Calculations on Cr1 O2 Pd1 (space group C2/m, #12) (+3% biaxial strain parallel to (001)) with GGA-PBE yield a longest distance from Pd to its first shell of neighbours of 2.022 Å and a strain normal to the (001) plane of -1.653 %.
Calculations on C7 Si6 Sn1 (space group R3m, #160) (-2% biaxial strain parallel to (11$\bar{2}$0)) with GGA-PBE yield a hole mass (harmonic mean over directions) of 0.625 m_e, an energy relative to the unstrained cell of 14.11 meV/atom and a mean in-plane stress, positive in tension of -10.15 GPa.
Calculations on ordered MoS$_{0.75}$Te$_{1.25}$ (space group Cm, #8) with DFT-LDA (remark: doubtful: the gap is so narrow that the bands may be inverted) yield a hole mass (harmonic mean over directions) of 1.157 m_e.
Calculations on a 2D form of Pb1 Se1 (uniaxial strain of +1% in the sheet plane, transverse to the shortest primitive vector, no Poisson relaxation) with GGA-PBEsol yield a lowest optical phonon at the zone centre (negative if imaginary) of 34.89 cm⁻¹.
With PBE+U, we obtain for Fe4 Mn3 O12 Y1 (space group Immm, #71) a largest spin moment on one atom of 4.270 μB.
Calculations on GaAl3As4 (space group Amm2) with GW (G0W0 from PBE) yield a calculated smallest direct gap of 1.920 eV. Measurements on Ga0.25Al0.75As (alloy, F-43m) find a smallest direct gap of 2.42 eV (300 K, Schottky barrier photoresponse).
With PET-OMAD-S (machine-learned potential), we obtain for Al1 Bi6 Ga5 (space group P3m1, #156) a formation energy of 0.1 eV/atom.
Calculations on Cd3Ga2SnO8 (space group Cm) (+2.4% biaxial strain in the (001) plane) with r2SCAN+rVV10 (remark: doubtful) yield a hole mass (harmonic mean over directions) of 1.665 m_e.
Calculations on ordered Cd$_{1.5}$Mg$_{0.5}$SnO$_{4}$ (space group Pm, #6) (+2% biaxial strain parallel to (100)) with PW91 yield a calculated band gap of 0.9 eV.
With MACE-MPA-0 (machine-learned potential), we obtain for Cr1 Hf2 N6 Ti3 (space group P$\bar{6}$, #174) a lowest optical phonon at the zone centre (negative if imaginary) of 107.3 cm⁻¹.
With SevenNet-0 (machine-learned potential), we obtain for B1 In1 N1 Sb1 (space group P3m1, #156) (remark: doubtful: it relaxed to a cell whose proportions differ from the given one's by over 8%) a bulk modulus of 62 GPa.
With SevenNet-0 (machine-learned potential), we obtain for Co2 Fe6 Ni3 Pt1 (space group Pm, #6) (+1.2% biaxial strain parallel to (001)) an energy relative to the unstrained cell of 1.542 meV/atom and a mean in-plane stress, positive in tension of 1.719 GPa.
With MACE-MPA-0 (machine-learned potential), we obtain for ordered Si$_{0.5}$Ge$_{0.5}$ (space group Iba2, #45) (+3.6% (001) biaxial strain, out-of-plane dimension fixed) an energy relative to the unstrained cell of 24.24 meV/atom and a mean in-plane stress, positive in tension of 5.014 GPa.
With DFT-LDA, we obtain for SnPbO3 (space group Amm2) (-1.2% biaxial strain in the (001) plane) a lattice constant a of 3.976 Å, a lattice constant b of 5.650 Å, a lattice constant c of 5.821 Å, a density of 9.495 g/cm³, a mean distance to the nearest neighbour of 2.073 Å and a shortest distance from O to its first shell of neighbours of 1.992 Å. In the lab, unstrained SnPbO3 (phase not stated) shows a density of 8.1 g/cm³.
With GGA-PBEsol, we obtain for Ga1 K1 O4 Sn1 (space group P6$_{3}$, #173) a lowest optical phonon at the zone centre (negative if imaginary) of -94.24 cm⁻¹, a mean electronic relative permittivity of 3.157, a long-wavelength refractive index (mean over directions) of 1.777 and a birefringence (extraordinary less ordinary index) of -0.034.
With GGA-PBE, we obtain for ordered W$_{0.75}$Mo$_{0.25}$O$_{3}$ (space group Amm2, #38) (+2.4% axial strain along [010] at fixed cross-section) a calculated band gap of 0.3 eV.
With MACE-MPA-0+D3(BJ) (machine-learned potential), we obtain for Al2 Lu1 O6 Sc1 (space group I$\bar{4}$2m, #121) a volume of 10 Å³/atom.
Calculations on AgAl (space group R-3m) with GGA-PBEsol yield a volume of 16 Å³/atom.
With GGA-PBEsol, we obtain for ordered Sc$_{0.8}$In$_{0.2}$N (space group R$\bar{3}$m, #166) (+1.12% [0001]/[1$\bar{1}$00] shear strain) a mean distance to the nearest neighbour of 2.233 Å, a shortest distance from In to its first shell of neighbours of 2.281 Å and a longest distance from In to its first shell of neighbours of 2.313 Å.
With PET-OMat-S (machine-learned potential), we obtain for Cd1 Hg1 Mg1 Se3 (space group P3m1, #156) a shear modulus (Hill average) of 14.87 GPa, a Young's modulus (Hill average) of 40.06 GPa, an elastic constant C11 of 68.52 GPa, an elastic constant C12 of 34.18 GPa, an elastic constant C13 of 29.27 GPa and an elastic constant C33 of 70.47 GPa.
Calculations on Ag1 Al3 Sn1 (space group Cm, #8) with GGA-PBEsol yield a mean distance from the Al site to its 12 nearest neighbours of 2.941 Å.
With SevenNet-0+D3(BJ) (machine-learned potential), we obtain for Sc2Cl3Br3 (space group R3) a volume of 28 Å³/atom.
Calculations on Fe (space group Fm$\bar{3}$m, #225) with PET-OMat-S (machine-learned potential) yield a shear modulus (Hill average) of 99.82 GPa, a Young's modulus (Hill average) of 229.0 GPa and an energy relative to the bcc structure of 100.2 meV/atom. In experiments on Fe (Im-3m), the shear modulus is 82 GPa (polycrystal, electrolytic) and the Young's modulus is 207 GPa (annealed).
With PBE0@PBE, we obtain for GeSnSTe (space group R3m) a calculated band gap of 1.1 eV.
With HSE06@PBE, we obtain for a sheet of Sn3S4Se2 (remark: doubtful) an electron affinity of 4.8 eV.
Calculations on Al3 Pt2 (space group P$\bar{3}$m1, #164) (cell parameters taken from Pt$_{2}$Ga$_{3}$) with revPBE yield a calculated band gap of 0.0 eV.
With GGA-PBE, we obtain for Hf1 Si4 Ta2 W1 (space group Pm, #6) a density of 11.12 g/cm³, a mean distance to the nearest neighbour of 2.548 Å, a lattice constant a of 4.960 Å, a lattice constant b of 4.003 Å, a lattice constant c of 6.293 Å and a β of the conventional cell of 90.12 °.
Calculations on willemite-II Si$_{3}$N$_{4}$ (uniaxial strain ε = +0.75% along [111]) with GFN1-xTB (tight binding) yield an energy relative to the unstrained cell of 0.594 meV/atom and a uniaxial stress, positive in tension of 2.439 GPa.
With GGA-PBE, we obtain for rhombohedral AgBiSe2 (space group R-3m) (-1.5% uniaxial strain along [0001]) a volume of 25 Å³/atom. Measurements on unstrained AgBiSe2 (R-3m) find a volume of 24.77 Å³/atom (diffraction).
With EAM (force field), we obtain for Al2 Ni1 Ti1 (space group Pmc2$_{1}$, #26) a shear modulus (Hill average) of 29.54 GPa, a Young's modulus (Hill average) of 78.23 GPa, a Poisson's ratio (Hill average) of 0.324, a longitudinal speed of sound in a polycrystal of 5.181 km/s, a transverse speed of sound in a polycrystal of 2.642 km/s and an elastic Debye temperature of 351.6 K.
With GGA-PBE, we obtain for Cu1 Nb1 (space group P4/mmm, #123) an elastic Debye temperature of 337.6 K.
With GFN1-xTB (tight binding), we obtain for SiSn (space group Pmma) (-0.8% biaxial strain in the (001) plane) an energy relative to the unstrained cell of 0.955 meV/atom and a mean in-plane stress, positive in tension of -0.695 GPa.